First-principles data

According to r2SCAN+rVV10, Ra1 Te3 (P-42_1m) has a ΔEf of -1.04 eV atom⁻¹. According to r2SCAN, Al3 Mn3 N8 Si2 (P3m1) has a ΔEf of -1.12 eV atom⁻¹. According to r2SCAN+rVV10, CsRbHgGe (Ama2) has a ΔEf of -0.25 eV atom⁻¹. According to r2SCAN, alpha-quartz GeO2 (P3121) has a ΔEf of -1.76 eV atom⁻¹. Measurements on it find a formation enthalpy of -550 kJ/mol (298 K, thermochemical tables). At the r2SCAN level, Cd9 Ni20 (P321) shows a ΔEf of 0.07 eV atom⁻¹. At the r2SCAN level, Si3 W2 (I4/mmm) shows a ΔEf of -0.06 eV atom⁻¹. At the r2SCAN+rVV10 level, Ga1 Re2 Se5 (P-1) shows a ΔEf of -0.50 eV atom⁻¹. According to r2SCAN+rVV10, TlAl3As4 (Pmn21) has a ΔEf of -0.42 eV atom⁻¹. According to r2SCAN, UTe7O24 (R-3) has a ΔEf of -1.20 eV atom⁻¹. According to r2SCAN, O13 Si2 W3 (R-3) has a ΔEf of -2.50 eV atom⁻¹. At the r2SCAN+rVV10 level, Ga1 O6 Sb3 (P2_1/c) shows a ΔEf of -1.59 eV atom⁻¹. According to r2SCAN, Sc2SnO4 (Pnma) has a ΔEf of -2.99 eV atom⁻¹. At the r2SCAN+rVV10 level, ScTe2 (P-3m1) shows a ΔEf of -1.04 eV atom⁻¹. At the r2SCAN+U level, Gd3BiTi4O14 (P21) shows a ΔEf of -3.32 eV atom⁻¹. According to r2SCAN, Cs1 Te3 Tl1 Zr1 (P2_1/c) has a ΔEf of -1.02 eV atom⁻¹. At the r2SCAN level, Cs2Te3 (Cmc21) shows a ΔEf of -0.92 eV atom⁻¹.